First-principles data

PBEsol, at 300 K with vibrations run on Ba2Bi3 (Immm) finished: vibrationally corrected PBEsol equilibrium volume at 300 K = 38.18 Å³ per atom [experimental value: volume = 38.43 Å³/atom (293 K, diffraction)]